First-principles data

Crystal & Space group & Case & Theory & Remark & Result & measured \\
\hline
ordered Ga$_{0.5}$Al$_{0.5}$P$_{0.75}$As$_{0.25}$ & No. 38 & uniaxially strained by +1.2% along [010] & HSE06@PBE & - & computed band-gap energy 2.06 eV & - \\
CoNiB & No. 69 & - & WC & - & magnetic moment 0.00 Bohr magnetons per atom & - \\
Hf$_4$AuCuAl$_6$ & No. 12 & +0.5% (001) biaxial strain & PBEsol & - & maximum distance from Al to its first-shell neighbors 3.104 angstrom; (001) out-of-plane strain -0.284 % & - \\
Fe$_2$O$_3$ & No. 167 & +1.5% (10$\bar{1}$0) biaxial strain & r2SCAN & - & magnetic moment 1.44 Bohr magnetons per atom & unstrained Fe2O3 (γ, Fd-3m): saturation moment per atom = 0.46 μB (extrapolated to 0 K) \\
fcc Cu & - & - & r2SCAN & - & density of electronic states g(E) within roughly 0.2 eV on either side of the Fermi level 0.285 states/eV per atom; average band velocity magnitude at E$_F$ 11.49 10⁵ m/s & - \\
ordered Sn$_{0.5}$Ge$_{0.25}$Si$_{0.25}$Te$_2$ & No. 111 & - & HSEsol & - & computed band-gap energy 0.00 eV & - \\
Mg8Se2Te3S3 & Pm & - & MACE-MPA-0 (machine-learned potential) & - & volume 28.2 Å³ per atom & - \\
Ni2Cu3 & C2/m & - & LDA & - & volume 10.5 Å³ per atom & - \\
LaYGeI$_2$ & No. 160 & +1% (0001) biaxial strain & PBE+D3(BJ) & - & total energy per atom referenced to zero strain 1.475 meV/atom; mean in-plane stress σ$_∥$ (positive = tensile) 0.714 GPa & - \\
ordered Cd$_{0.5}$Hg$_{0.5}$Te & No. 156 & uniaxially strained by +1% along [11$\bar{2}$0] & Stillinger-Weber (force field) & without LO-TO splitting & highest phonon wavenumber at q = 0 (without LO–TO splitting) 198 cm⁻¹ & - \\
ordered SnReS$_{3.5}$Se$_{0.5}$ & No. 156 & - & PBE+D3(BJ) & - & computed band-gap energy 0.00 eV & - \\
Ag$_3$CuCl$_4$ & No. 166 & - & PET-OMAD-S (machine-learned potential) & - & volume 18.9 Å³ per atom & - \\
VSe & Fm-3m & started as R-3m & LDA & not the ground state; doubtful: it includes the strain energy of another functional's geometry & E$_{form}$ -0.26 eV per atom & - \\
purple plague (AuAl$_2$) & No. 225 & - & r2SCAN & - & volume 18.1 Å³ per atom & volume = 18.00 Å³/atom (diffraction) \\
V$_6$NiSi & No. 200 & - & PBE & - & magnetic moment 0.23 Bohr magnetons per atom & - \\
Fe$_2$CoNi & No. 123 & -1% (100) biaxial strain & TPSS & - & density of electronic states g(E) within roughly 0.2 eV on either side of the Fermi level 1.118 states/eV per atom; average band velocity magnitude at E$_F$ 2.525 10⁵ m/s; spin polarisation of the electronic states near the Fermi level -75.02 %; maximum local spin moment 2.703 μB & - \\